Calculated properties

η-AuSn4 (Ccce), +1.5% uniaxial strain along [100] / MACE-MPA-0 (machine-learned potential) (remark: without LO-TO splitting) / top zone-centre optical mode 122 cm⁻¹
SnGe (R-3m) / DFT (PBEsol) / mean density of states in a window of roughly ±0.2 eV centred on EF 0.181 states/eV per atom / mean Fermi velocity ⟨vF⟩ 5.172 10⁵ m/s
monoclinic Ca3NbVO8 (Cm) / hybrid DFT (HSE06) / highest zone-center phonon frequency of the computed cell 934.2 cm⁻¹
orthorhombic SrCaHgP2 (Cmc21) / DFT (r2SCAN) (remark: without LO-TO splitting) / top zone-centre optical mode 280 cm⁻¹
orthorhombic Ir2NiCoAl4 (Cmmm) / HISS / calculated Eg 0.00 eV
rhombohedral MnCo4Ga3 (R-3m), -2.4% biaxial strain in the (0001) plane / PBEsol+DMFT / calculated Eg 0.00 eV
orthorhombic WMoIrAl (Pmmm) / DFT (r2SCAN) / heat of formation -0.30 eV atom⁻¹
HfNbCN (R3m) / HSE12 / mean density of states in a window of roughly ±0.2 eV centred on EF 0.262 states/eV per atom / mean Fermi velocity ⟨vF⟩ 8.056 10⁵ m/s
orthorhombic IrPtAl2 (Pmmm) / DFT (PBEsol) / Poisson's ratio (Hill) 0.325 / longitudinal sound velocity vl (polycrystalline) 5.090 km/s / polycrystalline shear wave velocity 2.594 km/s / elastic-constant Debye temperature TD 360.2 K
tetragonal Mn2P (P4/nmm) / hybrid DFT (HSE06) (remark: not the ground state; doubtful) / C44 44.92 GPa / Poisson's ratio (Hill) 0.220
trigonal Pb3HgSe2Te2 (P3m1) / DFT (r2SCAN) / D_calc 6.396 g cm⁻³ / mean nearest-neighbour (NN) spacing 2.907 Å / a 4.578 Å / c-axis length 17.67 Å / avg. NN distance at the Pb site (4 neighbors) 3.054 Å
tetragonal MgCdHg2Te4 (P-42m) / DFT-LDA / longitudinal sound velocity vl (polycrystalline) 3.142 km/s / polycrystalline shear wave velocity 1.402 km/s / elastic-constant Debye temperature TD 146.4 K
Ca2ZnNiRu (Cm) / HISS (remark: doubtful) / V/N 21.3 A^3/atom
rhombohedral Pt2Cu3 (R-3m) / MS1 / mean density of states in a window of roughly ±0.2 eV centred on EF 0.359 states/eV per atom
Ga2NAs (P-4m2), +1.5% shear strain between [110] and [001] / MS2 / calculated Eg 0.00 eV
cubic Ir2Si (Fm-3m) / HSEsol (remark: without LO-TO splitting) / top zone-centre optical mode 397 cm⁻¹
rhombohedral CaSc2ZrO6 (R3) / DFT-LDA / direction-averaged hole mass mh (harmonic mean) 2.257 m₀
cubic CdO (Fm-3m), +1.6% biaxial strain in the (001) plane / PET-OMAD-S (machine-learned potential) (remark: without LO-TO splitting) / top zone-centre optical mode 305 cm⁻¹ [lab value: unstrained CdO (rocksalt, Fm-3m): highest zone-centre phonon 262 cm⁻¹ (infrared measurements)]
tetragonal ZnInAl (P4/nmm) / optPBE-vdW (remark: doubtful) / mean density of states in a window of roughly ±0.4 eV centred on EF 0.349 states/eV per atom
rhombohedral Rb3Al2GaBi3H3 (R3) / DFT (PBEsol) / lowest ω_opt(Γ) (< 0 if imaginary) 45.48 cm⁻¹
BaCuGe2 (R-3m) / WC (remark: doubtful: the average over energy may be far from the value at the Fermi level itself, and can even change the other way) / mean density of states in a window of roughly ±0.2 eV centred on EF 0.356 states/eV per atom
tetragonal TiSiC2 (P-4m2) / DFT-LDA / elastic-constant Debye temperature TD 596.1 K
tetragonal SrNbNO2 (P4mm), +4.5% shear strain between [100] and [001] / DFT (PBEsol) / lowest ω_opt(Γ) (< 0 if imaginary) 129.5 cm⁻¹ / average electronic part of the relative permittivity 5.738 / polarization-averaged long-wavelength refractive index 2.395
tetragonal NiAu3 (I4/mmm) / TM / calculated Eg 0.00 eV